DFT results

NbW (Cmme), (010) facet, d_slab = 9.2 Å
functional: PBE
workfunction: 4.59 eV

titanium nitride (TiN) (P6_3/mmc), (10-10) facet, d_slab = 5.0 Å
functional: r2SCAN
workfunction: 3.50 eV
experimental value: TiN (Fm-3m): work function 4.5 eV (approximate value)

Pt2Al9 (P2_1/c), (001) facet, d_slab = 4.4 Å
functional: WC
workfunction: 4.19 eV

Ca2CuO3 (Immm), (001) surface, 12.0 Å film
functional: LDA+U
workfunction: 3.27 eV

TaSn3Se8 (P2/m), sheet, 2 layers
functional: PBEsol
workfunction: 5.33 eV

HfMoN2 (P-6m2), (11-20) facet, d_slab = 7.4 Å
functional: PBE
workfunction: 4.03 eV

IrCoSi2 (P21), (100) surface, 13.7 Å film
functional: vdW-DF
workfunction: 4.70 eV

FeCo2 (I4/mmm), (001) facet, d_slab = 21.3 Å
functional: PBE
workfunction: 4.56 eV

α-tantalum hemicarbide, (10-10) facet, d_slab = 13.4 Å
functional: PBEsol
workfunction: 3.71 eV

KNi2Se2 (I4/mmm), (100) facet, d_slab = 5.8 Å
functional: WC
workfunction: 3.58 eV

ordered NiGe0.5Si0.5 (Pmc2_1), (010) facet, d_slab = 11.5 Å
functional: LDA
workfunction: 4.46 eV

CoPdNi, (11-20) film, about 8 Å thick, with Pt for the outermost Pd
functional: LDA
workfunction: 5.19 eV

cementite-type Pd3P, (010) facet, d_slab = 11.1 Å
functional: PBEsol
workfunction: 4.55 eV

In (P63/mmc), (10-10) surface, 5.8 Å film
functional: PBE+D3
workfunction: 3.94 eV
experimental value: In (I4/mmm): work function 4.12 eV

NiAs-type TiAs (P63/mmc), (11-20) surface, 7.2 Å film
functional: LDA
workfunction: 4.44 eV

C11b tungsten disilicide, (100) facet, d_slab = 6.5 Å
functional: PBE
workfunction: 4.94 eV
experimental value: WSi2 (I4/mmm): work function 4.7 eV (300 K)

Co2Cu2Al (I4/mmm), (001) facet, d_slab = 7.3 Å
functional: PBE
workfunction: 4.44 eV

HfTaC2 (P4/mmm), (110) facet, d_slab = 6.8 Å
functional: PBEsol
workfunction: 3.43 eV

ZrSnSe2S2 (P2/m), sheet, 3 layers
functional: PBE+D3(BJ)
remark: doubtful
workfunction: 6.00 eV

Ni3Sn (P6_3/mmc), (0001) facet, d_slab = 10.6 Å
functional: optB88-vdW
workfunction: 4.70 eV

AgAl3 (C2/m), (001) facet, d_slab = 14.4 Å
functional: LDA
workfunction: 4.33 eV

L12 NbCo3, (111) facet, d_slab = 12.4 Å
functional: PBEsol
workfunction: 4.99 eV

TaWO4 (Cmmm), (100) facet, d_slab = 3.5 Å
functional: PBE
workfunction: 6.00 eV

ordered Sb2Se0.5Te2.5 (Cm), (010) facet, d_slab = 6.3 Å
functional: PBEsol
workfunction: 4.40 eV